First-principles data

According to SevenNet-0 (machine-learned potential), ordered NiGe₀.₅Si₀.₅ (P2₁/m) has a shear modulus (VRH average) of 34.62 GPa, a VRH Young's modulus of 96.35 GPa, a polycrystalline Poisson's ratio ν (Hill average) of 0.392, an isotropic aggregate VP of 5.262 km/s, a polycrystalline shear wave velocity of 2.220 km/s and a Debye temperature derived from elastic moduli of 318.7 K.
At the CHGNet 0.3.0 (machine-learned potential) level, VHf intermetallic (Pm-3m) (remark: not the ground state) shows a shear modulus (VRH average) of 19.28 GPa, a VRH Young's modulus of 55.63 GPa, an elastic tensor component C11 of 193.6 GPa, an elastic tensor component C12 of 146.4 GPa, an elastic tensor component C44 of 16.82 GPa and a polycrystalline Poisson's ratio ν (Hill average) of 0.443.
At the EAM (force field) level, Ni shows a shear modulus (VRH average) of 85.47 GPa, a VRH Young's modulus of 221.3 GPa, an elastic tensor component C11 of 244.4 GPa, an elastic tensor component C12 of 147.2 GPa, an elastic tensor component C44 of 124.7 GPa and a polycrystalline Poisson's ratio ν (Hill average) of 0.295. In experiments on Ni (Fm-3m), the shear modulus is 80 GPa, the Young's modulus is 207 GPa (fcc, average), the C11 is 250.8 GPa (10 MHz pulse-echo), the C12 is 150 GPa (fcc, single crystal, 300 K), the C44 is 125 GPa (cubic, single crystal, 298 K) and the Poisson's ratio is 0.31 (polycrystal, 295 K).
At the PET-MAD-S 1.6 (machine-learned potential) level, ordered In₀.₅Ga₀.₅Sb (P3m1) shows a shear modulus (VRH average) of 24.47 GPa, a VRH Young's modulus of 62.03 GPa, an elastic tensor component C11 of 79.37 GPa, an elastic tensor component C12 of 30.15 GPa, an elastic tensor component C13 of 21.41 GPa and an elastic tensor component C33 of 95.59 GPa.
At the MACE-MPA-0 (machine-learned potential) level, Zr3Ta3Al2C4 (P3m1) shows a shear modulus (VRH average) of 113.2 GPa, a VRH Young's modulus of 283.9 GPa, an elastic tensor component C11 of 354.8 GPa, an elastic tensor component C12 of 116.3 GPa, an elastic tensor component C13 of 120.0 GPa and an elastic tensor component C33 of 309.8 GPa.
At the PET-MAD-S 1.6 (machine-learned potential) level, ordered InP₀.₅As₀.₅ (P-4m2) shows a shear modulus (VRH average) of 26.87 GPa, a VRH Young's modulus of 70.16 GPa, an elastic tensor component C11 of 102.4 GPa, an elastic tensor component C12 of 29.18 GPa, an elastic tensor component C13 of 49.09 GPa and an elastic tensor component C33 of 81.99 GPa.
At the PET-OMat-S (machine-learned potential) level, rock-salt YSe shows a shear modulus (VRH average) of 17.05 GPa, a VRH Young's modulus of 47.52 GPa, an elastic tensor component C11 of 179.3 GPa, an elastic tensor component C12 of 22.34 GPa and an elastic tensor component C44 of 1.20 GPa.
According to PET-OMAD-S (machine-learned potential), Cu2TlInSe4 (I-4) has a shear modulus (VRH average) of 18.87 GPa, a VRH Young's modulus of 51.00 GPa, an elastic tensor component C11 of 70.30 GPa, an elastic tensor component C12 of 49.90 GPa, an elastic tensor component C13 of 50.81 GPa and an elastic tensor component C33 of 72.71 GPa.
At the PET-MAD-S 1.6 (machine-learned potential) level, YSc2GaN4 (C2/m) shows a shear modulus (VRH average) of 113.3 GPa and a VRH Young's modulus of 282.5 GPa.
At the SevenNet-l3i5+D3(BJ) (machine-learned potential) level, Na2SnO2 (P212121) shows a shear modulus (VRH average) of 23.05 GPa, a VRH Young's modulus of 56.56 GPa, a polycrystalline Poisson's ratio ν (Hill average) of 0.227, an isotropic aggregate VP of 4.020 km/s, a polycrystalline shear wave velocity of 2.389 km/s and a Debye temperature derived from elastic moduli of 311.4 K.
According to PET-OMat-S (machine-learned potential), Sc₂Ag₂Sn intermetallic (P4/mbm) has a shear modulus (VRH average) of 34.62 GPa, a VRH Young's modulus of 90.42 GPa, an elastic tensor component C11 of 112.4 GPa, an elastic tensor component C12 of 62.88 GPa, an elastic tensor component C13 of 59.03 GPa and an elastic tensor component C33 of 112.5 GPa.
At the GGA-PBE level, S (P3₁21) shows a shear modulus (VRH average) of 3.71 GPa, a VRH Young's modulus of 9.28 GPa, an elastic tensor component C11 of 1.72 GPa, an elastic tensor component C12 of 0.61 GPa and an elastic tensor component C13 of 1.04 GPa. In the lab, S (Fddd) shows a Young's modulus of 19.5 GPa. In the lab, S (orthorhombic, Fddd) shows a shear modulus of 5.3 GPa (single crystal, 298 K, isotropic aggregate value).